{"compound": "cadmium telluride", "system": "+2.4% biaxial strain in (001), no Poisson relaxation", "expt.": "unstrained CdTe (zincblende, F-43m): hole mass = 0.75 m_e", "method": "DFT-PBE", "hole effective mass (harmonic mean over directions) [m0]": 0.105, "E(ε) − E(0) [meV atom⁻¹]": 9.447, "average in-plane stress (tensile positive) [GPa]": 1.639}
{"compound": "zinc selenide", "expt.": "Debye temperature = 278.5 K (from elastic constants, ultrasonic elastic constants at low temperature)", "method": "PET-OMAD-S (machine-learned potential)", "θD from elastic constants [K]": 269.0}
{"compound": "Al5MoAgTi", "space_group": "P4/mmm, no. 123", "method": "DFT-PBEsol", "calculated density [g cm⁻³]": 5.223, "avg. NN distance rNN [Å]": 2.734, "unit cell dimension a [Å]": 4.045, "unit-cell edge length c [Å]": 7.510, "mean Ag-site bond distance (CN = 12) [Å]": 2.759}
{"compound": "CuAu-ordered GaAlN2", "space_group": "P-4m2", "method": "DFT-PBEsol", "average electron effective mass [m0]": 0.25}
{"compound": "inverse perovskite InTi3C", "method": "DFT-PBEsol", "V/N [Å3/atom]": 15}
{"compound": "Pt2ZrSi2", "space_group": "I4/mmm, no. 139", "method": "PET-OMAD-S (machine-learned potential)", "V/N [Å3/atom]": 16}
{"compound": "zinc-blende SnGe", "method": "PET-OMAD-S (machine-learned potential)", "remark": "without LO-TO splitting", "highest-frequency Γ mode without LO–TO splitting [cm^-1]": 227}
{"compound": "Ti2HfCN2", "space_group": "P-3m1, no. 164", "method": "DFT-r2SCAN", "second-order elastic constant C33 [GPa]": 488.0, "second-order elastic constant C44 [GPa]": 193.7, "directionally averaged bare plasma frequency [eV]": 5.785, "free-carrier plasma energy in the ab plane [eV]": 6.406, "ωp ∥ c [eV]": 4.284, "direction-averaged resistivity scaling figure of merit (ρ0λ) [10⁻¹⁶ Ω m²]": 9.901}
{"compound": "D022 TaAl3", "space_group": "I4/mmm", "expt.": "band gap = 0 eV (metallic, no gap)", "method": "RPBE", "theoretical band-gap energy [eV]": 0.0}
{"compound": "MoRhAl2", "space_group": "P4/mmm", "method": "MACE-MPA-0 (machine-learned potential)", "lowest Γ-point phonon frequency excluding acoustic modes (imaginary reported as negative) [cm^-1]": 64.27}
{"compound": "PtMo2Ta", "space_group": "P4_2/mmc, no. 131", "method": "EAM (force field)", "remark": "without LO-TO splitting", "highest-frequency Γ mode without LO–TO splitting [cm^-1]": 322}
{"compound": "cubic SrF2", "space_group": "Fm-3m", "system": "+0.75% biaxial strain in the (110) plane", "method": "HSE06@PBE", "theoretical band-gap energy [eV]": 9.1}
{"compound": "AlIn3P4", "space_group": "P-4m2, no. 115", "method": "PET-OMAD-S (machine-learned potential)", "remark": "without LO-TO splitting", "highest-frequency Γ mode without LO–TO splitting [cm^-1]": 406}
{"compound": "C", "space_group": "Fd-3m", "system": "+0.8% uniaxial strain along [001]", "expt.": "C (diamond, Fd-3m): hole mass = 1.1 m_e (single crystal, 1e+16 carriers per cm³, 300 K, type IIb, p-type, optical)", "method": "DFT-PBEsol", "hole effective mass (harmonic mean over directions) [m0]": 0.339, "E(ε) − E(0) [meV atom⁻¹]": 1.113, "uniaxial stress (tension positive) [GPa]": 8.245}
{"compound": "Na2BrF", "space_group": "P4/mmm", "method": "DFT-r2SCAN", "remark": "doubtful: it includes the strain energy of another functional's geometry", "ΔE_mix vs. Fm-3m NaF and Fm-3m NaBr [meV atom⁻¹]": 228.2}
{"compound": "c-boron nitride", "expt.": "volume = 5.91 Å³/atom (diffraction)", "method": "DFT-PBE", "V/N [Å3/atom]": 6}